DFT results

With RPBE, we obtain for NiPdCoFe (space group Pmmm) a net spin moment of 1.39 μ_B/atom. In experiments on NiPdCoFe (alloy, Fm-3m), the saturation moment per atom is 1.453 μB (50 K, isothermal magnetization).

Calculations on ZrHfO4 (space group Pc) with PBE yield a volume per atom of 11.4 Å3/atom.

Calculations on Cd2AsCl (space group P3m1) with PBEsol+D3(BJ) (remark: doubtful: it includes the strain energy of another functional's geometry) yield a formation energy of -0.21 eV atom⁻¹.

Calculations on Mg2CdZn3O6 (space group R3) with PBEsol yield a lattice parameter a of 5.736 angstrom, a c-axis lattice parameter of 15.71 angstrom, a theoretical density of 5.043 g/cc, an average distance from each atom to its closest neighbor of 1.982 angstrom, a shortest Cd nearest-neighbour distance of 2.157 angstrom and a largest Cd–ligand distance in the first coordination shell of 2.198 angstrom.

Calculations on Re2O4Cl5 (space group P1) with rev-vdW-DF2 (remark: doubtful) yield a mh* (harmonic average over directions) of 6.303 m₀.

Calculations on NbSiC2 (space group P3m1) (uniaxial strain ∥ [1-100]: +1.5%, transverse dimensions constant) with PBEsol yield a DOS within ~0.4 eV of EF of 0.409 states/eV per atom, an elastic strain energy of 2.678 meV atom⁻¹ and an applied uniaxial stress (σ > 0 for tension) of 5.074 GPa.

With PBEsol, we obtain for Zn3CaO4 (space group I-42m) (remark: without LO-TO splitting) a highest-frequency Γ mode without LO–TO splitting of 526 cm^-1.

With HSE06@PBE, we obtain for Ge2SSe (space group Pmn2_1) a calculated lowest direct bandgap of 1.723 eV. As measured, Ge2SSe (alloy, Pnma) has a smallest direct gap of 1.38 eV (polarised absorption and photoreflectance).

Calculations on InB3N4 (space group Imm2) with PET-OMat-S+D3(BJ) (machine-learned potential) yield a frequency of the lowest Γ-point optical mode (negative values denote imaginary frequencies) of -306.9 cm^-1.

With r2SCAN, we obtain for MoB2 (space group P6_3/mmc) (uniaxial strain ∥ [1-100]: +0.75%) a DOS within ~0.4 eV of EF of 0.271 states/eV per atom, an elastic strain energy of 0.857 meV atom⁻¹ and an applied uniaxial stress (σ > 0 for tension) of 4.005 GPa.

With PBE, we obtain for a sheet of VSeTe a frequency of the lowest Γ-point optical mode (negative values denote imaginary frequencies) of 101.2 cm^-1.

With PBEsol, we obtain for face-centered cubic Mo (remark: doubtful: the cell is unstable against strain in DFT) a stiffness matrix element C11 of 128.3 GPa, a stiffness matrix element C12 of 317.8 GPa and a stiffness matrix element C44 of 0.34 GPa.

Calculations on WHfS4 (space group I-4) with PBEsol yield a DOS within ~0.2 eV of EF of 0.880 states/eV per atom.

Calculations on Pt4Si3Ge (space group Pm) (biaxially strained by +3% in the (001) plane) with r2SCAN yield a lattice parameter a of 5.839 angstrom, a cell length b of 3.732 angstrom, a c-axis lattice parameter of 5.850 angstrom, a theoretical density of 12.21 g/cc, an average distance from each atom to its closest neighbor of 2.428 angstrom and a shortest Pt nearest-neighbour distance of 2.404 angstrom.

With PBE, we obtain for Ti2PbCaO6 (space group P4/mmm) a formation energy of -2.68 eV atom⁻¹.

With PBE, we obtain for AlFeLa2O6 (space group P4/mmm) (remark: doubtful: it includes the strain energy of another functional's geometry) a formation energy of -2.96 eV atom⁻¹.